DFT results

compound; space group; system; functional; remark; total magnetic moment per atom [μB per atom]; observed
CrO3Y; Pnma; -1.5% biaxial strain in the (001) plane, other dimensions held; GGA-PBE; not the ground state; 0.60; -
SbVS4; P-6m2; on the lattice of SbNbS4; rVV10; -; 0.17; -
O3RuSr; I4/mcm; -2.4% uniaxial strain along [100]; AM05; -; 0.31; unstrained O3RuSr (orthorhombic perovskite, Pnma): saturation moment per atom = 0.28 μB
IrFeCoSi; F-43m; -; DFT-LDA; -; 1.04; -
AsMnRu; P-62m; -1.5% biaxial strain in the (0001) plane; LAK; -; 1.36; unstrained AsMnRu (P-62m): net moment = 1.32 μB/atom (from the saturation magnetisation)
beta-MnO2; P42/mnm; -2.4% biaxial strain in the (001) plane; PW91; -; 0.00; -
HgCrO3; P4/mbm; -; r²SCAN; -; 0.40; -
Ni2O4Si spinel; -; spins ferromagnetic; PBE+U; -; 0.57; -
Fe6NiPt; P4/mmm; -; WC; -; 2.08; -
BCFe; P63mc; +1% biaxial strain in the (11-20) plane; r2SCAN+rVV10; -; 0.99; -
Ti5VO10; Amm2; -; r²SCAN; -; 0.31; -
Cr2MoN4Ti; P2/m; -; LDA (VWN); -; 0.48; -